C7H7ClN2S (P-1): theory against experiment

Volume: calculated: r2SCAN+rVV10 11.11 Å³/atom | measured: 11.51 Å³/atom (100 K, diffraction)